Calculated properties

## ZrMn2 (space group P6_3/mmc)
r2SCAN results
energy of formation: -0.17 eV per atom
experimental value: formation enthalpy = -66.6 kJ/mol (high-temperature drop calorimetry)

## GdMgAu2 (space group P4/mmm)
PBE results
energy of formation: -0.66 eV per atom

## Sr2NiSi (space group C2/m), spin-unpolarized
r2SCAN results
energy of formation: -0.38 eV per atom

## Ca2Ga2SiO6(OH)2 (space group I-42m)
r2SCAN+rVV10 results
energy of formation: -2.52 eV per atom

## ZrTaTe (space group P4/nmm)
r2SCAN+rVV10 results
energy of formation: -0.56 eV per atom

## Ni5O6 (space group P4/mmm)
r2SCAN results
energy of formation: -1.00 eV per atom

## BaSrNb2O6 (space group P4/mmm)
r2SCAN results
energy of formation: -3.10 eV per atom

## TlAg4CuSe3 (space group Aem2)
r2SCAN results
energy of formation: -0.19 eV per atom

## LiHfNS (space group R-3m)
r2SCAN results
energy of formation: -1.76 eV per atom

## Co3Au3Zn2Ga4 (space group P4/mmm)
r2SCAN results
energy of formation: -0.15 eV per atom

## KAu3Sn2 (space group C2/c)
r2SCAN results
energy of formation: -0.22 eV per atom

## Sr2BiScO6 (space group P21/c)
PBE results
energy of formation: -2.42 eV per atom